First-principles data

Within GGA-PBEsol, FeAlF5 (Immm) (+2.25% uniaxial strain along [010], other dimensions held) is found to have an average nearest-neighbor distance ⟨dNN⟩ of 1.835 angstrom, a minimum first-shell coordination distance d_min of Fe of 1.932 angstrom and a largest Fe–ligand distance in the first coordination shell of 1.932 angstrom.
Within r²SCAN, Hf3Zr3AlPb (No. 148) is found to have a V/N of 22 Å^3/atom.
Within rev-vdW-DF2, WMo3O12 (No. 6) (biaxial ε∥ = -0.5%, (001) plane) is found to have a largest W–ligand distance in the first coordination shell of 2.048 angstrom and an out-of-plane strain ε⊥ for the (001) orientation of 0.832 %.
Within DFT-LDA, AsGa2AlN4 (P-42m) (remark: doubtful: it includes the strain energy of another functional's geometry) is found to have a formation energy per atom of -0.4 eV per atom.
Within GFN1-xTB (tight binding), PbSi4C5 (No. 160) (biaxial ε∥ = +1.2%, (0001) plane) is found to have a V/N of 13 Å^3/atom.
Within GGA-PBE, Ga3Al3AsP5 (No. 1) (external pressure of 2 GPa) is found to have a direction-averaged hole mass mh (harmonic mean) of 0.268 m_0.
Experimentally, BN (hexagonal (h-BN), P63/mmc) has a smallest direct gap of 6.45 eV (film, doped, 300 K, photocurrent excitation spectroscopy). Within HSE06@PBE, h-boron nitride is found to have a calculated minimum direct band gap of 4.809 eV.
δ-titanium nitride (uniaxially strained by -1.2% along [111]) was studied in SevenNet-0 (machine-learned potential) (remark: without LO-TO splitting), where its top zone-centre optical mode equals 501 cm-1.